Computed values

hybrid DFT (HSE06) gives ordered PtS0.5Se0.5 (#115) (under uniaxial strain of -2% in the [110] direction) (remark: doubtful: the k-points may have missed a band edge, or a crossing of bands) a calculated band gap of 1.4 eV.

PET-OMat-S (machine-learned potential) gives CaPdGa2Si (#107) an elastic constant C44 of 34.84 GPa, a Poisson's ratio (Hill average) of 0.323, a longitudinal speed of sound in a polycrystal of 4.548 km/s, a transverse speed of sound in a polycrystal of 2.325 km/s and an elastic Debye temperature of 290.0 K.

DFT (PBEsol) predicts that Al5N2As3 (#8) has a calculated band gap of 0.0 eV.

hybrid DFT (HSE06) gives fergusonite lanthanum niobate ((001) plane strained biaxially by +1.2%) a calculated band gap of 5.6 eV. Experimentally, unstrained LaNbO4 (monoclinic fergusonite, C2/c) has a band gap of 4.35 eV (powder, UV-vis diffuse reflectance).

DFT-LDA gives KHI2 (I4/mcm) an energy of formation of -1.1 eV per atom.

r²SCAN+D3(BJ) predicts that SnBr3 (#12) (remark: without LO-TO splitting) has a top optical phonon of 265 cm⁻¹.

MN15-L predicts that Ti2Cr (#63) (under uniaxial strain of -2.4% in the [010] direction) has a density of states within about 0.2 eV of the Fermi level of 1.211 states/eV per atom.

PET-OMat-S (machine-learned potential) predicts that fluorite cerium(IV) oxide (under uniaxial strain of +2.4% in the [110] direction) has a mean lattice thermal conductivity at 300 K of 10.54 W/(m K) and a mean lattice thermal conductivity at 300 K with a single isotope of each element of 10.55 W/(m K). When unstrained CeO2 (cubic, Fm-3m) is measured, the thermal conductivity is 12.1 W/(m K).

DFT (r2SCAN) gives ordered Hg0.2Zn0.8S0.2Te0.8 (#82) a volume of 28 Å³ per atom.

TM predicts that Mg2AgGaTe4 (#121) has a volume of 31 Å³ per atom.

DFT (PBEsol) predicts that Fr2RbBiH3F3 (Fmm2) has an energy of formation of -1.3 eV per atom.

PET-OMat-S+D3(BJ) (machine-learned potential) predicts that Cu2TeI3Br3 (#1) has a volume of 31 Å³ per atom.

hybrid DFT (HSE06) gives Rb2TeCl4I2 (#87) a mean electron mass of 0.65 electron masses.

DD-RSH-CAM+SOC predicts that FrKBr2 (#166) has a calculated band gap of 6.9 eV.

DFT (r2SCAN) predicts that Mo2CoB2 (#71) ((001) plane strained biaxially by +0.5%) has a volume of 10 Å³ per atom.

HSE03 gives LaMnFeSn2 (#119) (remark: not the ground state) a calculated band gap of 0.0 eV.

PET-OMAD-S (machine-learned potential) gives Na2PbSe2 (#164) an elastic constant C44 of 21.47 GPa, a Poisson's ratio (Hill average) of 0.281, a longitudinal speed of sound in a polycrystal of 3.301 km/s, a transverse speed of sound in a polycrystal of 1.823 km/s and an elastic Debye temperature of 201.8 K.

DFT (PBEsol) predicts that Zn4AsPN6 (#8) ((010) plane strained biaxially by +2%) has an energy relative to the unstrained cell of 9.291 meV/atom and a mean in-plane stress, positive in tension of 6.723 GPa.

DFT (PBEsol) predicts that Rb2HOBr (#11) (under uniaxial strain of +1% in the [001] direction) (remark: without LO-TO splitting) has a top optical phonon of 3638 cm⁻¹.

GW (G0W0@HSE06) predicts that LiBeP (#216) has a calculated smallest direct gap of 4.090 eV.

RPA@PBEsol gives TaFeNiAl (F-43m) (remark: doubtful: it includes the strain energy of another functional's geometry) an energy of formation of -0.3 eV per atom.

hybrid DFT (HSE06) predicts that Ta8MnMo (#2) (under 5 GPa pressure) has a volume of 17 Å³ per atom.

DFT-LDA gives BaZnGa3 (#107) a volume of 21 Å³ per atom.

rVV10 predicts that BiInSb2Se6 (Cm) has a volume of 28 Å³ per atom.

r²SCAN+D3(BJ)-ATM predicts that BiGaO3 (Cm) (at 9 GPa) has a lowest optical phonon at the zone centre (negative if imaginary) of 53.37 cm⁻¹, a mean electronic relative permittivity of 5.439 and a long-wavelength refractive index (mean over directions) of 2.332.

BEEF-vdW gives KGaTe2 (#140) a volume of 34 Å³ per atom.

DFT (r2SCAN) predicts that Mg3BN3 (P63/mmc) (-1.5% biaxial strain in the (0001) plane) (remark: without LO-TO splitting) has a top optical phonon of 1862 cm⁻¹.

hybrid DFT (HSE06) predicts that Au2CdSnSe4 (#121) has a volume of 28 Å³ per atom.

SevenNet-l3i5 (machine-learned potential) predicts that Zr4NiPd (P4/mmm) has a volume of 19 Å³ per atom.

hybrid DFT (HSE06) gives thortveitite-type In2Ge2O7 (C2/m) (remark: doubtful: the result may have an error that comes from the set-up or the analysis; without LO-TO splitting) a top optical phonon of 1030 cm⁻¹.

hybrid DFT (HSE06) predicts that SrMn2NAs (#63) (same cell size and shape as CaMn2NAs) (remark: doubtful: it relaxed to a cell whose proportions differ from the given one's by over 8%) has a net moment of 0.0 μB per atom.

PBEsol+DMFT predicts that Co2VSi3 (#115) has a largest lasting moment of a d shell in the paramagnet of 0.245 μB, a largest instantaneous moment of a d shell of 1.848 μB and a mass enhancement of the quasiparticles of 1.226.